Simulation summary

With r²SCAN+rVV10, we obtain for Nb5Pb2Te2 [I4/mmm] a formation energy per atom of -0.15 eV/atom. Calculations on Sc4GaTe3 [P2/c] with DFT-r2SCAN yield a volume per atom of 24.7 Å³/atom. With DFT-r2SCAN, we obtain for the (001) surface of Na2Dy2Cu4Sc2S9 [C2/m] a surface energy σ of 0.44 J m⁻². With DFT-r2SCAN, we obtain for the (010) surface of ScTiN [Cmmm] a surface energy σ of 2.07 J m⁻². Calculations on Pb6Zr5Se16 [C2/m] with rev-vdW-DF2 yield a magnetic moment per atom of 0.00 μB/atom. Calculations on Zr2Ti3N6 [C2/m] with a learned potential, on slabs that it relaxed and DFT didn't yield an area-weighted surface energy of the Wulff shape (MLIP-relaxed slabs, no DFT relaxation) of 1.58 J m⁻², a Wulff area fraction of the main facet family from slabs relaxed with a machine-learning potential but not with DFT of 47 %, a flatness of the Wulff polyhedron based on surface slabs relaxed only with a machine-learned force field of 1.07, a Wulff shape elongation (MLIP-relaxed slabs, no DFT relaxation) of 1.02 and a sphericity of the equilibrium crystal shape from slabs relaxed with a machine-learning potential rather than DFT of 0.83. With DFT-r2SCAN, we obtain for K24Ir8O33 [Amm2] a volume per atom of 17.6 Å³/atom. Calculations on Y2Nb2O7 [I41md] with DFT-HSE06 yield a calculated direct gap Eg^dir of 0.98 eV. Calculations on BiBO3 [P63] with DFT-r2SCAN (remark: with spin-orbit coupling) yield an energy above the convex hull of competing phases of 43 meV/atom. In experiments on SiO2 (P42/mnm), the optical gap is 8.75 eV (single crystal, 290 K, optical absorption threshold). Calculations on stishovite (SiO2) [P42/mnm] with DFT-HSE06 yield a calculated VBM–CBM gap of 7.77 eV. With r²SCAN+rVV10, with faces that a learned potential relaxed and DFT didn't, we obtain for ZnAu2SnTe4 [I-42m] (face: (0 0 1)) a 5 nm particle formation energy from slabs optimized with a machine learning potential rather than DFT of -0.072 eV/atom. Calculations on Ca15NiO16 [Immm] with r²SCAN0 yield a volume per atom of 13.3 Å³/atom. With r²SCAN+rVV10, we obtain for GaTi2VO8 [P2/c] a formation energy per atom of -2.86 eV/atom. With DFT-r2SCAN, we obtain for SrMoN2 [P63/mmc] a volume per atom of 12.3 Å³/atom. Calculations on CaBi2O6 [P321] with DFT-HSE06 yield a calculated VBM–CBM gap of 1.96 eV. Calculations on KSc2O2N [P-3m1] with r²SCAN+rVV10 yield a magnetic moment per atom of 0.00 μB/atom.